| Crystal | Symmetry | Case | Functional | Volume [Å³/atom] | measured |
|---|---|---|---|---|---|
| rock-salt scandium antimonide | Fm-3m | pressurized to 1.5 GPa | DFT-PBEsol | 24.0 | ScSb (Fm-3m) at ambient pressure: volume 25.05 Å³/atom (diffraction) |
| gahnite (zinc aluminate) | - | - | PET-OMat-S+D3(BJ) (machine-learned potential) | 9.6 | volume 9.46 Å³/atom (diffraction) |
| BAlN2 | R-3m | - | DFT (LDA) | 6.7 | - |
| tantalum trialuminide | P4/mmm | - | PET-MAD-S 1.6 (machine-learned potential) | 16.3 | TaAl3 (I4/mmm): volume 15.75 Å³/atom (293 K, diffraction) |
| B2 PdMg | - | (001) in-plane biaxial strain of +2% | RPBE | 16.7 | unstrained PdMg (Pm-3m): volume 15.78 Å³/atom (diffraction) |
| defect chalcopyrite CdIn2Te4 | I-4 | - | PBE+D4 | 35.0 | volume 34.10 Å³/atom (diffraction) |
| 3C-silicon carbide | F-43m | - | PBE+D3(BJ) | 10.3 | volume 10.35 Å³/atom (diffraction) |
| tetragonal diplatinum silicide | - | pressurized to 5 GPa | optB88-vdW | 15.6 | Pt2Si (I4/mmm) at ambient pressure: volume 15.49 Å³/atom (diffraction) |
| TaNbC2 | P4/mmm | - | r²SCAN+SOC | 11.2 | - |
| ordered Ba0.5Sr0.5O | P4/mmm | - | DFT (LDA) | 18.5 | - |
| zinc-blende gallium arsenide | - | -1% axial strain in the [110] direction | DFT-r2SCAN | 22.6 | unstrained GaAs (F-43m): volume 22.59 Å³/atom (diffraction) |
| defect chalcopyrite zinc aluminum selenide | - | - | DFT-PBEsol | 23.6 | volume 23.58 Å³/atom (diffraction) |
| fcc aluminum | - | - | DFT-PBEsol | 16.2 | volume 16.41 Å³/atom (diffraction) |
| NaCl-type barium sulfide | - | (111) in-plane biaxial strain of -0.75% | DFT-PBE | 32.9 | unstrained BaS (Fm-3m): volume 32.58 Å³/atom (diffraction) |
| ZnO | Cmc21 | - | PET-OMAD-S (machine-learned potential) | 11.8 | ZnO (P63mc): volume 11.90 Å³/atom (298 K, diffraction) |
| m-zirconium dioxide | - | - | rigid-ion Morse (force field) | 11.8 | volume 11.88 Å³/atom (diffraction) |
| rock-salt HfC | Fm-3m | - | CHGNet 0.3.0 (machine-learned potential) | 12.6 | - |
| WGeTa | I4mm | - | DFT-r2SCAN | 16.1 | - |
| CdBa | Pm-3m | - | rSCAN | 38.3 | - |
| rhombohedral antimony | - | (10-10) in-plane biaxial strain of +2% | PET-OMAD-S (machine-learned potential) | 30.5 | unstrained Sb (R-3m): volume 30.14 Å³/atom (diffraction) |
| silver indium telluride | I-42d | - | DFT-PBEsol | 33.0 | volume 33.02 Å³/atom (diffraction) |
| Cu2AgRu | P3m1 | - | DFT-PBEsol | 13.3 | - |
| antifluorite potassium telluride | - | - | PET-OMAD-S (machine-learned potential) | 44.2 | volume 45.15 Å³/atom (diffraction) |
| rock-salt zirconium nitride | Fm-3m | - | PET-OMat-S (machine-learned potential) | 12.1 | volume 11.99 Å³/atom (diffraction) |
| NaCl-type calcium sulfide | - | (001) in-plane biaxial strain of +2.4% | DFT (LDA) | 22.6 | unstrained CaS (Fm-3m): volume 23.03 Å³/atom (diffraction) |
| CaRu2P2 | I4/mmm | - | DFT-PBE | 16.3 | - |
| rock-salt magnesium oxide | - | (111) in-plane biaxial strain of -1% | DFT-PBEsol | 9.2 | unstrained MgO (Fm-3m): volume 9.34 Å³/atom (300 K, diffraction) |
| orthorhombic CaCl2 | Pnnm | - | DFT-PBE | 29.0 | volume 28.09 Å³/atom (diffraction) |
| rock-salt titanium nitride | Fm-3m | pressurized to 2.5 GPa | DFT-PBEsol | 9.2 | TiN (Fm-3m) at ambient pressure: volume 9.51 Å³/atom (diffraction) |
| lithium hydride | Fm-3m | - | r²SCAN+D3(BJ) | 7.8 | volume 8.45 Å³/atom (diffraction) |
| strontium carbide-I | - | +2% axial strain in the [110] direction | TPSS | 19.5 | unstrained SrC2 (I4/mmm): volume 19.09 Å³/atom (diffraction) |
| B2 ruthenium aluminide | - | - | DFT-r2SCAN | 13.4 | volume 13.39 Å³/atom (diffraction) |